{"compound": "CuPt-type GaInAs2", "system": "+0.5% equibiaxial strain in (0001)", "method": "PET-OMAD-S (machine-learned potential)", "lowest zone-center optical phonon frequency (negative if imaginary) [cm^-1]": 44.93}
{"compound": "AlYB2N4", "space_group": "P3m1, #156", "method": "r2SCAN+rVV10", "computed E_g^dir [eV]": 1.159}
{"compound": "In2PAs", "space_group": "P-4m2, #115", "system": "+3% equibiaxial strain in (001)", "method": "LAK", "lowest zone-center optical phonon frequency (negative if imaginary) [cm^-1]": 34.47}
{"compound": "CdMgSTe", "space_group": "P3m1, #156", "system": "+2% equibiaxial strain in (0001)", "method": "PBE", "lowest zone-center optical phonon frequency (negative if imaginary) [cm^-1]": 41.29}
{"compound": "Ca3AsPO8", "space_group": "R3m, #160", "system": "ε_[11-20] = +1%, uniaxial", "method": "PBE", "average electron effective mass [mₑ]": 0.51}
{"compound": "FeNd2O4", "space_group": "I4/mmm, #139", "method": "SevenNet-0 (machine-learned potential)", "atomic volume [Å^3/atom]": 14.4}
{"compound": "gamma-tungstic oxide", "system": "(001) in-plane biaxial strain of +4.5%, no out-of-plane cell relaxation", "method": "PBE", "mean nearest-neighbour (NN) spacing [Å]": 1.805, "minimum first-shell distance around O [Å]": 1.787, "longest O–neighbour distance in the first coordination sphere [Å]": 2.163}
{"compound": "BiHgO2", "space_group": "P21/m, #11", "method": "PBE+D3", "computed band gap [eV]": 0.00}
{"compound": "SrHfO3", "space_group": "Imma", "system": "+0.5% uniaxial strain along [100]", "method": "PBEsol", "remark": "without LO-TO splitting", "top zone-centre optical mode [cm^-1]": 817}
{"compound": "Rb2K2PCl", "space_group": "R-3m", "method": "PBEsol", "remark": "doubtful: it includes the strain energy of another functional's geometry", "ΔE_f [eV per atom]": -0.71}
{"compound": "Sb2Se2Te", "system": "sheet, +2.25% uniaxial strain in its plane, at right angles to a shortest lattice vector, other dimensions held", "method": "r2SCAN", "electron affinity [eV]": 4.84}
{"compound": "mullite-type Al4Bi2O9", "system": "-2% equibiaxial strain in (001)", "method": "PET-MAD-S 1.6 (machine-learned potential)", "strain-induced change in total energy [meV per atom]": 7.735, "average in-plane normal stress (+ tensile, − compressive) [GPa]": -5.307}
{"compound": "Bi3AlO6", "space_group": "Imm2", "method": "PBEsol", "crystal density [g/cc]": 8.705, "mean nearest-neighbour (NN) spacing [Å]": 2.070, "lattice constant a [Å]": 3.330, "unit-cell edge length b [Å]": 11.86, "c lattice constant [Å]": 7.246, "average distance from the Bi site to its first coordination shell [Å]": 2.373}
{"compound": "Ge2Bi2Te5", "space_group": "R3m", "system": "+1.5% biaxial strain in the (0001) plane", "method": "rSCAN", "computed E_g^dir [eV]": 0.376}
{"compound": "Fe3CoPdNi7", "space_group": "Pmm2", "method": "PET-OMat-S (machine-learned potential)", "bulk elastic modulus [GPa]": 131}
{"compound": "YbCa", "space_group": "Pmmn, #59", "system": "-2.25% strain along the [100] axis, no transverse cell relaxation", "method": "PBEsol", "remark": "4f levels left out", "computed band gap [eV]": 0.00}
{"compound": "GaSc2N3", "space_group": "I4/mmm, #139", "method": "PET-OMat-S (machine-learned potential)", "bulk elastic modulus [GPa]": 189}
{"compound": "anhydrite (CaSO4)", "space_group": "Cmcm", "system": "+0.5% biaxial strain in the (100) plane", "experiment": "unstrained CaSO4 (Cmcm): volume 12.72 Å³/atom (diffraction)", "method": "PBEsol", "atomic volume [Å^3/atom]": 12.7}
{"compound": "Ti3ZrO8", "space_group": "P2, #3", "method": "r2SCAN", "atomic volume [Å^3/atom]": 10.8}
{"compound": "Ni3GeSi", "space_group": "Cmcm, #63", "method": "PET-OMat-S (machine-learned potential)", "remark": "without LO-TO splitting", "top zone-centre optical mode [cm^-1]": 401}
{"compound": "Hg2MgN2", "space_group": "I4/mcm, #140", "method": "PBE", "atomic volume [Å^3/atom]": 17.5}
{"compound": "MoTe2", "system": "sheet, +1% biaxial strain in its plane", "method": "HSE06", "electron affinity [eV]": 3.82}
{"compound": "Mn7FeC2", "space_group": "P4/mmm, #123", "method": "r2SCAN", "DOS at the Fermi level [states/eV per atom]": 0.817, "DOS spin polarization near E_F [%]": 42.28, "highest spin magnetic moment among all atomic sites [Bohr magnetons]": 3.294}
{"compound": "CsCl-type ZnEr", "system": "ε_[110] = +1%, uniaxial", "method": "PBEsol", "total magnetic moment per atom [μB per atom]": 1.19}